When hexagonal AlCuNbNi in P63mc is calculated with r2SCAN+rVV10, the volume is 13.7 Å³ per atom. In the lab, ScVO4 (I41/amd) shows a volume of 11.79 Å³/atom (296 K, diffraction). When zircon-type ScVO4 in I41/amd is calculated with SG4, the volume is 11.7 Å³ per atom. We ran LDA on monoclinic MgSe4Te2Zn5 in Cm and found that its volume is 24.3 Å³ per atom. We ran r2SCAN+SOC on trigonal P2TaV in P-3m1 and found that its volume is 14.6 Å³ per atom. We ran SevenNet-0 (machine-learned potential) on monoclinic GaY3Zn2 in C2/m and found that its volume is 23.0 Å³ per atom. When rhombohedral AgLuSSe in R-3m (under biaxial strain of -1.5% in the (11-20) plane) is calculated with r2SCAN, the volume is 22.3 Å³ per atom. We ran LDA on tetragonal CaNiPb2Rh in I-4m2 and found that its volume is 21.0 Å³ per atom. When rhombohedral AsIn5N2P2 in R3m is calculated with HSEsol, the volume is 21.2 Å³ per atom.